Simulation summary

GFN1-xTB (tight binding) gives SiC (P-6m2) (+3.6% biaxial strain in the (0001) plane) an effective mass of electrons of 0.36 m₀. When unstrained SiC (α, P63mc) is measured, the electron mass is 0.6 m_e (averaged effective mass).

GLLB-SC gives open-framework Si (Si24) (Cmcm) (2 GPa) an effective mass of electrons of 0.30 m₀. As measured, Si (Fd-3m) at ambient pressure has an electron mass of 0.26 mₑ (a conductivity mass).

r²SCAN+D3(BJ) gives NaBiS2 (R-3m) (+1.6% biaxial strain parallel to (0001), zero out-of-plane strain) an effective mass of electrons of 0.27 m₀.

GGA-PBEsol predicts that TiGeSi4N8 (Pm) has an effective mass of electrons of 1.40 m₀.

GGA-PBEsol predicts that W2MoO9 (Cmmm) (+1.6% biaxial strain in the (001) plane) (remark: doubtful: the gap is so narrow that the bands may be inverted) has an effective mass of electrons of 0.23 m₀.

GGA-PBEsol gives BaSrMoWO8 (I-4) (at the lattice parameters of BaCaMoWO8) an effective mass of electrons of 2.16 m₀.

GLLB-SC gives Si5GeN8 (Pm) (+3% biaxial strain in the (001) plane) an effective mass of electrons of 0.40 m₀.

vdW-DF2 gives ordered WS1.75Te0.25 (Cm) (+1.6% uniaxial strain parallel to [100]) an effective mass of electrons of 0.66 m₀.

WC gives TiO2 (P3121) an effective mass of electrons of 1.15 m₀. In experiments on TiO2 (anatase, I41/amd), the electron mass is 1 m_e (single crystal).

rev-vdW-DF2 predicts that ScGe2SbTe5 (P3m1) (remark: doubtful) has an effective mass of electrons of 0.39 m₀.

GGA-PBEsol gives rocksalt RbF (-2% (110) biaxial strain) an effective mass of electrons of 0.47 m₀.

rVV10 gives PbHgTe2 (P3m1) (remark: doubtful: the gap is so narrow that the bands may be inverted) an effective mass of electrons of 0.09 m₀.

DFT-LDA predicts that SnO2 (P3121) (remark: doubtful: the cell may not be fully relaxed) has an effective mass of electrons of 0.23 m₀. In the lab, SnO2 (rutile, P42/mnm) shows an electron mass of 0.24 m_e.

GGA-PBE gives ordered AlAs0.5Sb0.5 (Cm) an effective mass of electrons of 0.12 m₀.

SCAN gives HfGe2SiO8 (P2) an effective mass of electrons of 0.39 m₀.

r²SCAN+D3(BJ) gives CsCl-type CsAu (Pm-3m) (+2.4% uniaxial strain along [001]) (remark: doubtful) an effective mass of electrons of 0.26 m₀.